Simulation summary

[DFT (r2SCAN)] Li₃NbO₃ (space group P2₁/c): calculated energy gap = 1.9 eV
[hybrid DFT (HSE06)] Cu18Zn2O15 (space group I41/a): calculated energy gap = 2.5 eV
[hybrid DFT (HSE06)] Na₁₁BiSn₄O₁₆ (space group P2): calculated energy gap = 2.0 eV
[DFT (r2SCAN)] BaPt₂O₅ (space group Fmmm): calculated energy gap = 1.2 eV
[hybrid DFT (HSE06)] silver indium disulfide (space group R3̄m): calculated energy gap = 0.9 eV [expt.: AgInS2 (chalcopyrite, I-42d): band gap = 1.9 eV]
[hybrid DFT (HSE06)] ordered HgI₀.₅Cl₀.₅ (space group P4̄2₁m): calculated energy gap = 1.2 eV
[hybrid DFT (HSE06)] TlFeTe₂ (space group P2₁/c): calculated energy gap = 1.2 eV [expt.: TlFeTe2 (phase not stated): band gap = 0.42 eV (electrical conductivity vs temperature)]
[hybrid DFT (HSE06)] CaCrSb (space group P4/nmm): calculated energy gap = 0.6 eV
[hybrid DFT (HSE06)] In₃Te₄I (space group C2): calculated energy gap = 1.6 eV
[r2SCAN+rVV10] Ga5BiP4 (space group P-3m1): calculated energy gap = 0.0 eV
[hybrid DFT (HSE06)] AlMoO4F (space group C2/c): calculated energy gap = 5.3 eV
[DFT (r2SCAN)] CuSc₂TaN₄ (space group C2/m): calculated energy gap = 0.2 eV
[DFT (r2SCAN)] Zn2Ru2O5 (space group Cmc21): calculated energy gap = 0.0 eV
[r2SCAN+rVV10] ScWAs₃ (space group I4/mmm): calculated energy gap = 0.0 eV
[hybrid DFT (HSE06)] K₂Gd₃YCl₈ (space group P1̄): calculated energy gap = 1.2 eV
[hybrid DFT (HSE06)] rhodium orthovanadate (space group I4₁md): calculated energy gap = 1.3 eV
[DFT (r2SCAN)] PtAuO₄ (space group R3̄m): calculated energy gap = 0.0 eV
[an optimally tuned hybrid] clinoenstatite (MgSiO3) (space group P21/c): calculated energy gap = 8.8 eV [expt.: MgSiO3 (enstatite, Pbca): band gap = 8.8 eV (300 K, normal-incidence specular reflectance)]
[r2SCAN+rVV10] PbY₂Te₄ (space group Pnma), spin-paired calculation: calculated energy gap = 1.3 eV
[hybrid DFT (HSE06)] In₂₃C₄₀F₃₇ (space group P1): calculated energy gap = 0.0 eV
[DFT (r2SCAN)] LaFeSi (space group P6̄m2): calculated energy gap = 0.0 eV
[hybrid DFT (HSE06)] Gd₃RuO₆ (space group Ia3̄): calculated energy gap = 2.1 eV
[DD-RSH-CAM with spin-orbit coupling] MgZn₂O₃ (space group Immm): calculated energy gap = 4.9 eV [expt.: MgZn2O3 (alloy, P63mc): band gap = 3.99 eV (film, optical transmission)]
[hybrid DFT (HSE06)] ordered K₀.₅Li₁.₅TiF₆ (space group R3̄c): calculated energy gap = 7.2 eV